First-principles data

[PBE+D3(BJ)] Sc2SeTe2, sheet, two layers, parallel, Te over Sc: lattice constant a = 4.009 Å, mean distance to the nearest neighbour = 2.775 Å, height between the outermost atoms = 16.56 Å, spacing of the two layers' centres = 9.860 Å
[DFT-PBEsol] TaLiO3 [R-3c, no. 167]: lattice constant a = 5.183 Å, lattice constant c = 13.66 Å, density = 7.392 g/cm³, mean distance to the nearest neighbour = 1.971 Å, mean distance from Li to its 3 nearest neighbours = 1.968 Å; vs experiment: a = 5.22, c = 13.763 Å (trigonal); TaLiO3 (trigonal (3m), R3c): density 7.46 g/cm³ (single crystal)
[PBE+D3(BJ)] NbS2, 2D slab, parallel-stacked bilayer with S in the hollow position: lattice constant a = 3.303 Å, mean distance to the nearest neighbour = 2.467 Å, height between the outermost atoms = 9.069 Å, spacing of the two layers' centres = 5.931 Å
[DFT-PBE] half-Heusler PtTiGe: lattice constant a = 5.987 Å, density = 9.766 g/cm³, mean distance to the nearest neighbour = 2.593 Å, mean distance from Ge to its 4 nearest neighbours = 2.593 Å; vs experiment: a = 5.935 Å (powder, diffraction)